Ti3GeTe6 (P-31m) by a learned potential, on a structure that the potential relaxed and DFT didn't => volume of the MLFF-optimized structure without DFT optimization 26.71 Å³/atom, energy of formation ΔE_f from a machine-learned interatomic potential at the geometry optimized with that potential rather than DFT -0.614 eV/atom, ML-potential decomposition energy (negative if stable, structure relaxed by the potential and not by DFT) 100 meV atom⁻¹
OF2 (oxygen difluoride) (Imm2) by r2SCAN+rVV10 => formation enthalpy -0.02 eV/atom
SrLaMoTcO6 (P2_1) by r2SCAN+U => calculated density 6.64 g/cm³, ΔE vs. competing phases 23 meV atom⁻¹
FeBe4Al (F-43m) by DFT-LDA => bulk elastic modulus 170 GPa
Hf5TiN5 (C2/m) by linear response in r2SCAN => electron-phonon coupling constant 0.67
ScTi2N3 (P6_3/mmc) by r²SCAN => magnetization M 0.00 Bohr magnetons per atom
AlVTe2O8 (P2_1/c) by r2SCAN+D4 => average volume per atom 12.8 Å³/atom; vs expt.: volume = 13.05 Å³/atom (298 K, diffraction)
Cu2Ag2Sn (R-3m) by r2SCAN+rVV10 => ħω_p,a 8.23 eV, plasma frequency ω_p along b 8.23 eV, plasma frequency along the c axis 6.45 eV, max. eigenvalue of the ω_p tensor 8.23 eV
LiPdGa (P-3m1) by r²SCAN => magnetization M 0.00 Bohr magnetons per atom
PtAu2Al6 (I4/mcm) by r2SCAN, from the optical spectrum => Drude plasma frequency 7.14 eV
Sc3ON (Fddd), spin-orbit: if heavy by r²SCAN => ρ_ph(300 K) along the best-conducting direction (r2SCAN, SOC-corrected where applicable) 31.65 uOhm cm, r2SCAN electrical resistivity anisotropy ratio (max/min, including any SOC correction) 2.02, phonon contribution to the resistivity at 77 K from Ziman's formula with the r2SCAN functional and any spin-orbit coupling (SOC) correction 2.35 uOhm cm, temperature coefficient of the phonon-limited resistivity at 300 K (r2SCAN, with any spin-orbit correction) 0.452 % per K, Drude momentum relaxation time of electrons at 300 K in r2SCAN, with any spin-orbit coupling correction included 17.3 fs, Drude plasma energy at the r2SCAN level, with any correction for the spin-orbit interaction 2.59 eV
Hg2TaNbO6 (Ima2) by r²SCAN => average volume per atom 15.2 Å³/atom
Ti2TaC3 (P-3m1) by r²SCAN => ρ(300 K) 16.2 uOhm cm
BeAl2SiN4 (I-42m), temperature: 300, grain: 20 by Boltzmann equation in r2SCAN => κ_l,avg (300 K, phonon BTE, r2SCAN) 107.39 W/m·K, r2SCAN BTE phonon thermal conductivity κ_ph in the direction of poorest heat conduction at 300 K 101.61 W/m·K, κ_ph anisotropy ratio (max/min, 300 K, r2SCAN-BTE) 1.17, average phonon broadening relative to mode frequency at 300 K from the BTE with the r2SCAN functional 0.20 %, Wigner coherence term as a fraction of the total lattice thermal conductivity at 300 K (r2SCAN, Boltzmann transport) 0.00 %, isotropically averaged lattice contribution to the thermal conductivity for a crystallite size of 20 nm at 300 K (DFT, r2SCAN) 20.2 W/m·K
Na2ZnTiS4 (I-4) by DD-r2SCANH with spin-orbit coupling => theoretical electronic band gap 3.62 eV
RbBaSr3MgSbTe4 (P4/nmm), (110) surface by r²SCAN => specific surface energy 0.37 J/m2
BeNH (beryllium imide) (P4/nmm), temperature: 300 by HSE06+D3 => phonon thermal conductivity along c at 300 K from Boltzmann transport calculations with the HSE06 hybrid functional 11.18 W/m·K
SmHgW2O8 (P-1) by r2SCAN+rVV10 => G 26 GPa, E-modulus 66 GPa
CaNiCo2O6 (C2/m), temperature: 300 by r2SCAN+rVV10 => c-axis lattice thermal conductivity at 300 K from the Boltzmann transport equation with r2SCAN 10.65 W/m·K
NaCuAl2Te4 (I-42m), element: Cu by r2SCAN+rVV10 => minimum r2SCAN+vdW frequency of the Γ-point optical and cell-doubling zone-boundary phonons 29 cm-1
Tc4C (R-3m), (10-14) surface by r²SCAN => specific surface energy 2.66 J/m2
TaIr2B2 (Cc) by r²SCAN => magnetization M 0.00 Bohr magnetons per atom
CuZnVO4 (Imma) by r2SCAN+U => calculated density 5.50 g/cm³, ΔE vs. competing phases 52 meV atom⁻¹
NF3 (trifluoramine) (P6_3), (11-20) face by r2SCAN+rVV10 => specific surface energy 0.08 J/m2